## tetragonal Sc4HfRu (P4/mmm)
GGA-PBEsol results
calculated band gap: 0.00 eV

## BaSr3Co2Pd2N2 (Fmmm), +1% biaxial strain in the (010) plane
DFT-LDA results
calculated band gap: 0.00 eV

## orthorhombic AgNiIn2Bi2 (F222)
GGA-PBEsol results
calculated band gap: 0.00 eV

## rhombohedral CsRbSn2O3 (R-3m), under 1.5 GPa
HSE results
calculated band gap: 1.62 eV

## InAl5As3Bi3 (P3m1), on the lattice of InAl5As3Sb3
HISS results
calculated band gap: 0.79 eV

## InGa2Te2Se (Cm), +3% biaxial strain in the (001) plane, other dimensions held
HSE06+D3(BJ) results
calculated band gap: 1.51 eV

## monoclinic Ge2S3Se (Pm)
rVV10 results
remark: doubtful: the gap is so narrow that the bands may be crossed or inverted
calculated band gap: 0.03 eV

## Hg2Cd4S3Se3 (P3m1), on the lattice of Hg2Zn4S3Se3
evGW0@PBEsol results
calculated band gap: 0.90 eV

## orthorhombic TaGe (Pnma)
DFT-LDA results
calculated band gap: 0.00 eV

## monoclinic Si2SSe3 (Cm)
evGW0@r2SCAN results
calculated band gap: 3.82 eV

## rhombohedral Sr2SbBr (R-3m)
PBE0 results
calculated band gap: 2.22 eV

## SrMg2Zr3N6 (C2/m)
HSE results
calculated band gap: 1.75 eV

## monoclinic ZnCdSSe (Cm), (001) biaxial strain, ε = +1%
GLLB-SC results
calculated band gap: 2.13 eV
lab value: Cd0.5Zn0.5S0.5Se0.5 (wurtzite, P63mc): band gap = 2.43 eV (film, 300 K, optical transmission)

## γ-silicon nitride (Fd-3m)
GFN1-xTB (tight binding) results
calculated band gap: 4.55 eV
lab value: band gap = 5.05 eV (γ, spinel, direct)

## trigonal Se (P3121), -0.75% uniaxial strain along [1-100]
r2SCAN+D3(BJ) results
remark: doubtful: it relaxed to a cell whose proportions differ from the given one's by over 8%
calculated band gap: 1.11 eV
lab value: unstrained Se (P3121): band gap = 1.8 eV (298 K)

## rhombohedral MgAl2Te4 (R-3m)
DFT-LDA results
calculated band gap: 0.56 eV

## tetragonal CdZnTe2 (P-4m2)
HSE results
calculated band gap: 1.75 eV

## monoclinic PbGeSTe (Cm)
HSE results
calculated band gap: 0.98 eV

## triclinic BeAg2HfTe3Se (P1)
SCAN+rVV10 results
calculated band gap: 1.32 eV

## trigonal As5P3 (P3m1)
HISS+SOC results
remark: doubtful
calculated band gap: 0.21 eV

## orthorhombic Nb2CSi (Imm2), constrained to the W2CSi lattice
HSE03 results
calculated band gap: 0.00 eV

## ilmenite-type MnNiO3 (R-3)
GGA-PBEsol results
calculated band gap: 0.77 eV
lab value: MnNiO3 (rhombohedral, R-3): band gap = 2.2 eV (nanostructure, UV-visible absorption)

## SrMgIn4Pd2 (Immm)
HISS results
calculated band gap: 0.00 eV

## BaPd2Au4 (I4/mmm)
HSE12 results
calculated band gap: 0.00 eV

## rhombohedral BeHg3S2Te2 (R3m)
r²SCAN results
calculated band gap: 0.00 eV

## tetragonal Ba3PdO4 (I4/mmm)
HSE results
calculated band gap: 3.61 eV

## cubic W6MoSn (Pm-3), constrained to the Nb6MoSn lattice
optB88-vdW results
calculated band gap: 0.00 eV

## Cs2PtCl2Br2 (Pmm2), -3% biaxial strain in the (001) plane, other dimensions held
r²SCAN results
calculated band gap: 2.13 eV

## rhombohedral In3Al4P4As3 (R3m)
HSE results
calculated band gap: 1.56 eV

## tetragonal YScAl2N4 (P4mm)
LC-ωPBE results
calculated band gap: 6.12 eV

## tetragonal SrCaAg2 (P4/mmm)
TPSS results
calculated band gap: 0.00 eV

## orthorhombic cesium lead bromide, -0.8% uniaxial strain parallel to [010]
r²SCAN results
calculated band gap: 3.33 eV